Sc3FeC4 (Immm): theory against experiment

Band gap
- calculated, GGA-PBEsol: 0.00 eV
- calculated, HSE06: 0.00 eV
- calculated, r²SCAN: 0.00 eV
- calculated, optB86b-vdW: 0.00 eV
- calculated, WC: 0.00 eV
- calculated, LDA: 0.00 eV
- calculated, r2SCAN+rVV10: 0.00 eV
- calculated, PBEsol+DMFT: 0.00 eV
- calculated, GGA-PBE: 0.00 eV
- calculated, HISS: 0.00 eV
- measured: 0 eV (a metal, no gap)

Volume
- calculated, GGA-PBEsol: 10.8 Å³/atom
- calculated, r²SCAN: 11.21 Å³/atom
- calculated, SevenNet-0 (machine-learned potential): 11.22 Å³/atom
- calculated, LDA: 10.55 Å³/atom
- calculated, PET-OMat-S (machine-learned potential): 11.2 Å³/atom
- calculated, r2SCAN+rVV10: 11.11 Å³/atom
- calculated, GGA-PBE: 11.13 Å³/atom
- calculated, MACE-MPA-0 (machine-learned potential): 11.1 Å³/atom
- measured: 11.16 Å³/atom (293 K, diffraction)